DFT results

orthorhombic KLaVO$_4$ (space group Pbcm) / r²SCAN / magnetic moment per atom 0.00 μ_B/atom
monoclinic FeCoPtNi (space group Pm), -1.5% [100] uniaxial strain / GGA-PBEsol / magnetic moment per atom 1.31 μ_B/atom [experiment: unstrained FeCoPtNi (alloy, Fm-3m): saturation moment per atom = 1.452 μB (50 K, isothermal magnetization)]
orthorhombic BiVO$_2$Se$_2$ (space group Cmmm) / GGA-PBE / magnetic moment per atom 0.11 μ_B/atom
tetragonal Mn$_2$FeCo (space group P4mm), (110) in-plane biaxial strain of +0.75% / GGA-PBE / magnetic moment per atom 1.70 μ_B/atom
orthorhombic Ru$_3$Co (space group Imm2), +3% [010] uniaxial strain, lateral dimensions fixed / GGA-PBEsol (remark: doubtful) / magnetic moment per atom 0.20 μ_B/atom
HfTi2VO8 (space group Pm), +2.4% uniaxial strain along [100] / r2SCAN+D3(BJ)-ATM / magnetic moment per atom 0.08 μ_B/atom
tetragonal MnNiF$_4$ (space group P4/nbm) / vdW-DF2 / magnetic moment per atom 0.50 μ_B/atom
tetragonal Fe$_4$RhCo$_3$ (space group P4/mmm), ε$_{biax}$ = -3.6% in the (001) plane, all other strains zero / GGA-PBEsol / magnetic moment per atom 2.12 μ_B/atom